[DFT (PBEsol)] ordered Mg0.75Zn0.25O in R-3m, rhombohedral, biaxially strained by -1.5% in the (10-10) plane (remark: doubtful): ε_⊥ (normal to the (10-10) plane) = 0.803 %
[r²SCAN+D3(BJ)] 2H-WS2 in P63/mmc, -1.5% uniaxial strain along [11-20]: lattice parameter along the a axis = 3.163 Å, length of lattice vector c = 12.44 Å, crystal density = 7.713 g/cm^3, mean NN distance = 2.396 Å, min. S–1NN distance = 2.396 Å, longest S bond length in the first coordination shell = 2.409 Å [experimental value: unstrained WS2 (hexagonal 2H, P63/mmc): a = 3.153, c = 12.343 Å (powder, 300 K, X-ray PDF refinement); unstrained WS2 (hexagonal, P63/mmc): density = 7.5 g/cm³ (298 K)]
[DFT (PBEsol)] In4NPAs2 in R3m, rhombohedral: formation enthalpy = 0.01 eV per atom
[DFT (PBEsol)] HfTi2VO8 in P-4m2, tetragonal, biaxially strained by +3.6% in the (001) plane: atomic volume = 12.1 Å³/atom
[DFT (PBE)] Tb3Al in Pm-3m, cubic: atomic volume = 26.6 Å³/atom
[PBE+D3(BJ)] ordered ZrBr2.5Cl1.5 in P1, triclinic, under biaxial strain of +2.4% in the (010) plane, other dimensions fixed: mean NN distance = 2.496 Å, min. Cl–1NN distance = 2.332 Å, longest Cl bond length in the first coordination shell = 2.684 Å
[r²SCAN+SOC] TiSn2Se6 in R-3, rhombohedral, biaxially strained by -1.5% in the (0001) plane: computed electronic band gap = 0.00 eV
[RPBE] NaCl-type sodium hydride: computed electronic band gap = 3.55 eV
[PBE+D3(BJ)] AuVO2 in R-3m, +2.25% uniaxial strain along [0001]: total magnetic moment per atom = 0.25 Bohr magnetons per atom
[GFN1-xTB (tight binding)] molybdenum sesquisulfide (Mo2S3) in P21/m, monoclinic, biaxially strained by +1.2% in the (100) plane (remark: doubtful: it relaxed to a cell whose proportions differ from the given one's by over 8%): N(E) within ~0.2 eV of E_F = 0.203 states/eV per atom, energy relative to the unstrained structure = 1.695 meV atom⁻¹, avg. in-plane stress (+ = tension) = 1.208 GPa
[DFT (PBEsol)] WO3 in Pm-3m, -4.5% uniaxial strain along [001] (remark: doubtful): directionally averaged hole effective mass (harmonic mean) = 1.681 mₑ
[rigid-ion Morse (force field)] ordered Ge0.25Si0.75O2 in Cmmm, orthorhombic, biaxially strained by +1.6% in the (001) plane: energy relative to the unstrained structure = 5.516 meV atom⁻¹, avg. in-plane stress (+ = tension) = 6.111 GPa